{"compound": "monoclinic GaNi2Mn2As", "space_group": "P2_1/m", "method": "DFT-r2SCAN", "mass density [g/cm3]": 7.54, "E_compound − E_competing phases [meV atom⁻¹]": 65, "cohesive energy [eV per atom]": 3.92, "electronic density of states at the Fermi level N(E_F) [per eV per atom]": 0.47}
{"compound": "Sr3RuSb3", "space_group": "P1", "method": "r2SCAN+rVV10", "net spin moment [μB/atom]": 0.0}
{"compound": "NaLiCdSnS4", "space_group": "Pc", "method": "r2SCAN+rVV10", "mass density [g/cm3]": 3.31, "E_compound − E_competing phases [meV atom⁻¹]": 26, "cohesive energy [eV per atom]": 3.44}
{"compound": "(210) tetragonal HgPt surface", "space_group": "P4/mmm", "method": "DFT-r2SCAN", "E_vac − E_F [eV]": 4.6}
{"compound": "Ge", "space_group": "I-42d", "method": "DFT-r2SCAN", "mass density [g/cm3]": 5.81, "E_compound − E_competing phases [meV atom⁻¹]": 240, "cohesive energy [eV per atom]": 3.64, "expt.": "Ge (Fd-3m): cohesive energy 372 kJ/mol (bulk heat of sublimation); Ge (diamond cubic, Fd-3m): density 5.36 g/cm³"}
{"compound": "cubic BiInNa2", "space_group": "Fm-3m", "method": "r2SCAN+rVV10", "compression modulus [GPa]": 28}
{"compound": "tetragonal TiMn2O6", "space_group": "P4_2/mnm", "method": "DFT-r2SCAN", "mass density [g/cm3]": 4.88, "E_compound − E_competing phases [meV atom⁻¹]": 18, "cohesive energy [eV per atom]": 5.56}
{"compound": "Ir2OsO6", "space_group": "P42/mnm", "method": "DFT-r2SCAN", "E_form [eV per atom]": -1.0}
{"compound": "orthorhombic Sc3CuO6", "space_group": "Cmmm", "method": "DFT-r2SCAN", "E_form [eV per atom]": -3.0}
{"compound": "orthorhombic LuNaGe", "space_group": "Pnma", "method": "DFT-r2SCAN", "E_form [eV per atom]": -0.5}
{"compound": "monoclinic Cr3Zr2Si5", "space_group": "C2/c", "method": "DFT-r2SCAN", "E_form [eV per atom]": -0.5}
{"compound": "CrFe2P3", "space_group": "Pnma", "system": "double counting: fixed, bands: pbesol, kelvin: 600", "method": "PBEsol+DMFT at 600 K with a fixed double counting, paramagnetic", "PM-state E_gap (DMFT) [eV]": 0.0, "mass enhancement m*/m from DFT+DMFT": 1.98, "γ per formula unit (DMFT) [mJ/(mol K²)]": 37.4, "DMFT long-time local moment along one axis in the paramagnetic state, maximum over sites [μB]": 1.15, "largest unscreened (instantaneous) local moment along one axis within DMFT [μB]": 2.23}
{"compound": "tetragonal AuCu5Li6As2OCl2", "space_group": "P4/mmm", "method": "DFT-r2SCAN", "G [GPa]": 25, "modulus of elasticity [GPa]": 66}
{"compound": "orthorhombic GaPd", "space_group": "Pnma", "system": "spin-unpolarized", "method": "DFT-r2SCAN", "cell volume per atom [Å³/atom]": 16, "expt.": "GaPd (P213): volume 14.68 Å³/atom (295 K, diffraction)"}
{"compound": "monoclinic MnGeSi2N5", "space_group": "P2_1/m", "method": "DFT-r2SCAN", "cell volume per atom [Å³/atom]": 11}
{"compound": "RuO2", "space_group": "I4/m", "method": "DFT-r2SCAN", "cell volume per atom [Å³/atom]": 13, "expt.": "RuO2 (P42/mnm): volume 10.46 Å³/atom (diffraction)"}